First-principles data

Compound	Symmetry	System	Theory	Calculated Eg [eV]	lab value
Mn3AuZn2	Cmmm	+1.6% uniaxial strain along [001]	WC	0.00	-
Ti6AlSiC4	P-6m2	at 8 GPa	r²SCAN+rVV10	0.00	-
InAlPAs	R3m	+2% biaxial strain in the (0001) plane	HSE06@PBE	1.43	-
RuPtGeSi	P4mm	-	DFT-LDA	0.00	-
SrAs2O6	P-31m	-	GGA-PBEsol	3.48	-
SiO2	P6222	+2% uniaxial strain along [0001]	r²SCAN	6.23	unstrained SiO2 (quartz, P3121): band gap 9.0 eV (approximate)
wurtzite zinc telluride	-	-	GW (G0W0@PBE)	1.94	ZnTe (P63mc): band gap 2.3 eV (nanostructure, micro-photoluminescence of single nanowires at room temperature)
intermetallic FeRu	P4/nmm	-	MS2	0.00	-